Crystal  Symmetry  System  Method  Cell volume per atom [Å³/atom]  measured
molybdenum chromium nickel nitride Mo2CrNiN  P4/mmm, No. 123  -  PBEsol  12  -
ytterbium boride YbB12  Fm-3m, No. 225  -  SCAN+rVV10  8  volume 7.98 Å³/atom (120 K, diffraction)
CSe2  P42/mnm, No. 136  optimized at 0.5 GPa from an initial P42/mnm cell  HSE06+D3  31  -
SrMgAg2In2  P-3m1  -  r2SCAN  25  -
hafnium titanium cobalt boride HfTiCo2B6  C2/m, No. 12  under 5 GPa  PBEsol  8  -
PdSBr  C2/m  +1.5% biaxial strain in the (001) plane  vdW-DF-cx  22  -
silver technetium fluoride Ag2TcF6  P-3m1, No. 164  -  PBEsol  13  -
AlBNSb  P3m1, No. 156  -  PBEsol  15  -
Hf3Zr3GeSi2  P-62m, No. 189  -  PBEsol  19  -
intermetallic RhPt3  P4/nmm, No. 129  -  PBEsol  15  -
rutile TiO2  P42/mnm  -  LDA  10  volume 10.41 Å³/atom (diffraction)
PdPt4Ni3  I4/mmm  -  PBEsol  13  -